{"formula": "Zr4Al3", "sg": "P6/mmm", "xc": "LAK", "density of states within about 0.2 eV of the Fermi level [states/eV per atom]": 0.414}
{"formula": "MoN", "sg": "P63mc", "xc": "DFT-r2SCAN", "density of states within about 0.2 eV of the Fermi level [states/eV per atom]": 0.684, "mean Fermi velocity [10⁵ m/s]": 3.886}
{"formula": "TiMoSe2Te2", "sg": "P-6m2", "case": "-0.8% biaxial strain parallel to (0001)", "xc": "DFT (LDA)", "density of states within about 0.2 eV of the Fermi level [states/eV per atom]": 0.577}
{"formula": "Sn3Ge4Si3", "sg": "Cm", "case": "-1% biaxial strain in the (001) plane", "xc": "DFT (LDA)", "density of states within about 0.2 eV of the Fermi level [states/eV per atom]": 0.057, "energy relative to the unstrained cell [meV/atom]": 2.164, "mean in-plane stress, positive in tension [GPa]": -1.375}
{"formula": "TiNiGe2", "sg": "Pmn21", "xc": "DFT (LDA)", "density of states within about 0.2 eV of the Fermi level [states/eV per atom]": 0.414}
{"formula": "VNiF", "sg": "R3m", "case": "-2.25% biaxial strain parallel to (0001)", "xc": "TPSS", "density of states within about 0.2 eV of the Fermi level [states/eV per atom]": 0.875, "mean Fermi velocity [10⁵ m/s]": 2.941}
{"formula": "1T-TaSe2", "case": "+1% biaxial strain parallel to (0001)", "xc": "rev-vdW-DF2", "density of states within about 0.2 eV of the Fermi level [states/eV per atom]": 0.542, "mean Fermi velocity [10⁵ m/s]": 5.031, "energy relative to the unstrained cell [meV/atom]": 2.024, "mean in-plane stress, positive in tension [GPa]": 1.494}
{"formula": "HfTi2NbN4", "sg": "P2/m", "xc": "LAK", "density of states within about 0.2 eV of the Fermi level [states/eV per atom]": 0.404}
{"formula": "HfTi2IrSi4", "sg": "Pm", "case": "-3% biaxial strain parallel to (001)", "xc": "DFT-PBE", "density of states within about 0.2 eV of the Fermi level [states/eV per atom]": 0.476}
{"formula": "Sn4GeSi3", "sg": "R3m", "case": "+1% biaxial strain parallel to (0001)", "xc": "DFT-r2SCAN", "density of states within about 0.2 eV of the Fermi level [states/eV per atom]": 0.125}
{"formula": "HfNbTi2Si4", "sg": "Pmmm", "case": "at a pressure of 2.5 GPa", "xc": "DFT-PBEsol", "density of states within about 0.2 eV of the Fermi level [states/eV per atom]": 0.561}
{"formula": "WTiO4", "sg": "Cmmm", "case": "under +1.5% shear between [010] and [100]", "xc": "r2SCAN+D3(BJ)-ATM", "density of states within about 0.2 eV of the Fermi level [states/eV per atom]": 0.578}
{"formula": "1T-NbSe2", "xc": "DFT (LDA)", "density of states within about 0.2 eV of the Fermi level [states/eV per atom]": 0.553, "mean Fermi velocity [10⁵ m/s]": 5.099}
{"formula": "LaMnSi2", "sg": "Cmcm", "case": "-3% biaxial strain parallel to (100)", "xc": "DFT-PBEsol", "density of states within about 0.2 eV of the Fermi level [states/eV per atom]": 0.477, "spin polarisation near the Fermi level [%]": -25.31, "largest spin moment on one atom [μB]": 1.751, "mean in-plane stress, positive in tension [GPa]": -6.463, "experiment": "unstrained LaMnSi2 (Cmcm): ordered moment 2.07 μB (for Mn, 2 K, neutron powder diffraction)"}
{"formula": "TiHfCN", "sg": "R3m", "xc": "WC", "density of states within about 0.2 eV of the Fermi level [states/eV per atom]": 0.298, "mean Fermi velocity [10⁵ m/s]": 6.695}
{"formula": "NbWS4", "sg": "Cm", "case": "on the lattice of NbWSe4", "xc": "rev-vdW-DF2", "density of states within about 0.2 eV of the Fermi level [states/eV per atom]": 0.417}